Calculated properties

We ran DFT-PBEsol on phosphorus at the arsenic position (site 4 of 6) in BaAs₂ in Pc, #7 (1 in 24) and found that its substitution energy is -0.01 eV. We ran DFT-HSE06 on a perovskite YGaO₃(001) slab (7.9 Å film) and found that its electron affinity (EA) is 2.74 eV. We ran DFT-r2SCAN on a Sc₄SiTe₃(100) slab in I4/mmm, #139 (11.4 Å film) and found that its N(E) within ~0.2 eV of E_F is 0.490 states/eV per atom. When Zr2Pt12CuAg in I4/mmm is calculated with mBEEF (remark: doubtful: it includes the strain energy of another functional's geometry), the formation energy per atom is -0.61 eV per atom. When tungsten at the platinum position in L12 Fe₃Pt in Pm3̄m, #221 (1 in 8) is calculated with DFT (LDA) (remark: doubtful: it includes the strain energy of another functional's geometry), the substitution energy is 0.10 eV. When magnesium at the nickel position in Cu₂NiAsS₄ in I4̄2m, #121 (1 in 4) is calculated with DFT-PBEsol, the substitution energy is -1.69 eV. We ran DFT-r2SCAN on Mg₂Sc₂Co in I4/mmm, #139 (remark: doubtful) and found that its mean atomic volume is 20.2 Å^3/atom. We ran optB88-vdW on CaHgBr₂ in R3̄m, #166 (remark: doubtful: it includes the strain energy of another functional's geometry) and found that its formation energy per atom is -1.72 eV per atom. When indium at the lead position in BaCaPb in Pnma, #62 (1 in 8) is calculated with DFT-r2SCAN, the net spin magnetization integrated over the cell is 1 μB and the largest on-site spin moment is 0.158 μB. When FeB in Cmcm, #63 is calculated with DFT-PBEsol (remark: doubtful), the a-axis length is 2.835 Å. In the lab, it shows a = 2.951, b = 7.564, c = 2.953 Å (powder, X-ray diffraction, on the paper's own axes). When a neutral Ni-on-Ge antisite (site 2 of 3) in Ca2Ni3GaGe4 in P-4m2 (30-atom cell) is calculated with DFT (LDA), the N(E) within ~0.4 eV of E_F is 0.511 states/eV per atom. When neutral oxygen at an interstitial site in WIr₃ in Pm3̄m, #221 (32-atom cell, W-rich) is calculated with r²SCAN+rVV10 (remark: doubtful: it includes the strain energy of another functional's geometry), the formation energy is 2.05 eV. When La substituting for Ti (7-fold site) in Ti5Se4 in I4/m (10% La) is calculated with BEEF-vdW, the N(E) within ~0.4 eV of E_F is 0.785 states/eV per atom. We ran DFT-r2SCAN on a neutral F interstitial in ScPbIO6 in P312 (27-atom cell, from the pure elements) and found that its formation energy is -1.11 eV. We ran sX-LDA on a (11-20) film of Ba₂Pt (about 9 Å thick, with Cu for the outermost Pt) and found that its computed band gap E_g is 0.00 eV. When alpha-quartz SiO₂ is calculated with M06-SX, the computed width of the largest electronic gap close to E_F is 8.146 eV and the computed highest occupied to lowest unoccupied eigenvalue gap is 8.146 eV. When it is measured, the band gap is 9.0 eV (quartz, approximate). When a Fe₅Al₄Si(101) slab in P4/mmm, #123 (5.5 Å film) is calculated with DFT-r2SCAN (remark: doubtful: it includes the strain energy of another functional's geometry), the surface energy γ is 1.93 J m-2. We ran r²SCAN+D3(BJ) on a sheet of HfPtS₄ in C2/m, #12 (2 layers) and found that its electron affinity (EA) is 4.98 eV. When Sn₄GeC₃ in Cm, #8 is calculated with PET-OMAD-S (machine-learned potential), the K_0 is 84 GPa. When a neutral vacant tin site (site 1 of 3) in Ca₂AgZn₃Sn₄ in P4̄m2, #115 (30-atom cell, from the pure elements) is calculated with PET-OMAD-S (machine-learned potential) (remark: doubtful: a label or description may not fit the structure that was computed), the formation energy is 0.51 eV. We ran r²SCAN+SOC on SrPd5Bi2 in Immm (remark: doubtful: it includes the strain energy of another functional's geometry) and found that its formation energy per atom is -0.36 eV per atom. We ran MS-B86bl on silver at the palladium position (11-fold site) in Fe2P-type Pd₂Ge (16.7% Ag) and found that its N(E) within ~0.4 eV of E_F is 0.198 states/eV per atom. We ran DFT-HSE06 on K₂PbHfSe₄ in P2/m, #10 and found that its computed width of the largest electronic gap close to E_F is 1.176 eV and its computed highest occupied to lowest unoccupied eigenvalue gap is 1.176 eV. We ran DFT-HSE06 on Ti₂NbRu₃ in P4/mmm, #123 (remark: doubtful: it includes the strain energy of another functional's geometry) and found that its formation energy per atom is -0.80 eV per atom. When a beta-BiF₃(100) slab (6.5 Å film) is calculated with DFT-r2SCAN, the surface energy γ is 0.47 J m-2. When iron at the iridium position in CaMg₄Ir in Pmma, #51 (1 in 4) is calculated with PBEsol+DMFT, the long-time d-shell moment in the paramagnet (maximum over sites) is 1.907 μB and the largest unscreened (instantaneous) d-shell local moment is 2.164 μB. We ran BEEF-vdW on a neutral vacant hafnium site in HfZrMoRh in P4mm, #99 (32-atom cell, from the pure elements) (remark: doubtful: it includes the strain energy of another functional's geometry) and found that its formation energy is 4.19 eV. We ran DFT (LDA) on CsNaHgF₆ in P312, #149 and found that its N(E) within ~0.2 eV of E_F is 1.197 states/eV per atom. When Sr₂CoCuP₂ in P6̄m2, #187 is calculated with MACE-MPA-0 (machine-learned potential), the frequency of the lowest Γ-point optical mode (negative values denote imaginary frequencies) is 82.58 cm⁻¹. We ran DFT-PBEsol on Al substituting for Zn in YRuZn2 in I4/mmm (1 in 16) and found that its N(E) within ~0.4 eV of E_F is 0.388 states/eV per atom. When phosphorus at the sulfur position in HfSn₃S₂Se₆ in P2/m, #10 (1 in 4) is calculated with r²SCAN+D3(BJ), the substitution energy is 2.22 eV. We ran r²SCAN+SOC on Sr₃CaIr₂Au₂In₈ in Cm, #8 (remark: doubtful: it includes the strain energy of another functional's geometry) and found that its formation energy per atom is -0.59 eV per atom.